At the r²SCAN level, ZrPtC (F$\bar{4}$3m) shows a V/N of 16.4 Å³ per atom. According to r2SCAN+U, LaVO$_3$ (I4/mcm) has a V/N of 12.1 Å³ per atom. In the lab, LaVO3 (Pnma) shows a volume of 12.11 Å³/atom (diffraction). At the r2SCAN+D4 level, Zr3Ir3BiSb2 (P3m1) shows a V/N of 21.4 Å³ per atom. According to r²SCAN, PrFeO$_3$ (I4/mmm) has a V/N of 11.9 Å³ per atom. When PrFeO3 (Pnma) is measured, the volume is 11.90 Å³/atom (diffraction). According to GGA-PBE, Fe$_2$O$_2$(CO$_3$) (Imm2) has a V/N of 11.3 Å³ per atom. At the r²SCAN level, Ca$_3$AgRuO$_6$ (R$\bar{3}$c) shows a V/N of 12.7 Å³ per atom. According to r²SCAN, LaNi$_9$Si$_2$ (I4$_1$/amd) has a V/N of 12.3 Å³ per atom. At the r²SCAN level, Ce$_2$Lu$_2$O$_7$ (P$\bar{4}$m2) shows a V/N of 13.9 Å³ per atom. At the r²SCAN level, Ni$_4$GaGe (Pmn2$_1$) shows a V/N of 11.4 Å³ per atom. According to GGA-PBE, KTe (P$\bar{6}$2m) has a V/N of 44.0 Å³ per atom. In experiments on it, the volume is 43.66 Å³/atom (diffraction). According to r²SCAN, Rb$_2$AuIn (Cmcm) has a V/N of 41.5 Å³ per atom. At the GGA-PBE level, FeScSbO$_6$ (P4$_2$nm) shows a V/N of 11.1 Å³ per atom. According to r²SCAN, Na$_2$Ni$_3$(PO$_4$)$_2$(OH)$_2$ (C2/m) has a V/N of 10.1 Å³ per atom. At the GGA-PBE level, Co$_2$NiSi$_6$ (P$\bar{3}$m1) shows a V/N of 12.9 Å³ per atom. At the PBE0 level, SrPb3F8 (Pm) shows a V/N of 16.1 Å³ per atom. At the GGA-PBE level, Sc$_2$NiSi$_2$ (C2/m) shows a V/N of 16.3 Å³ per atom. At the GGA-PBE level, Li$_2$BeCl$_4$ (Ama2) shows a V/N of 23.2 Å³ per atom. At the r²SCAN level, TeO$_2$ (P2$_1$/c) shows a V/N of 17.0 Å³ per atom. Measurements on TeO2 (P41212) find a volume of 14.70 Å³/atom (diffraction). At the r2SCAN+rVV10 level, Tl$_3$BiCl$_6$ (P2$_1$/c) shows a V/N of 31.0 Å³ per atom. According to GGA-PBEsol, SrMnSiTe$_4$ (I$\bar{4}$) has a V/N of 31.8 Å³ per atom. At the r²SCAN level, Mg$_2$ScO$_2$(BO$_3$) (P2/m) shows a V/N of 10.0 Å³ per atom. According to r²SCAN, BeB$_2$ON$_2$ (Cmc2$_1$) has a V/N of 6.3 Å³ per atom. At the r²SCAN level, Ba2YF7 (P21) shows a V/N of 17.3 Å³ per atom. According to r2SCAN+U+rVV10, Mn3W2Br12 (P2/m) has a V/N of 28.7 Å³ per atom.